First-principles data

1. bcc molybdenum: GGA-PBE electronic density of states near the Fermi level (within about 0.2 eV) 0.635 states/eV per atom, average band velocity magnitude at EF 7.802 10⁵ m/s, GH 120.0 GPa, isotropic Young's modulus in the Voigt–Reuss–Hill (VRH) scheme 311.8 GPa, elastic modulus C11 462.0 GPa, elastic modulus C12 158.0 GPa; vs experiment: shear modulus = 122 GPa (298 K), Young's modulus = 317 GPa (bcc, 294 K), C11 = 460 GPa (bcc), C12 = 163 GPa (body-centered cubic, quoted earlier experiment)
2. Hg (P6/mmm): GGA-PBE electronic density of states near the Fermi level (within about 0.2 eV) 0.142 states/eV per atom, average band velocity magnitude at EF 9.736 10⁵ m/s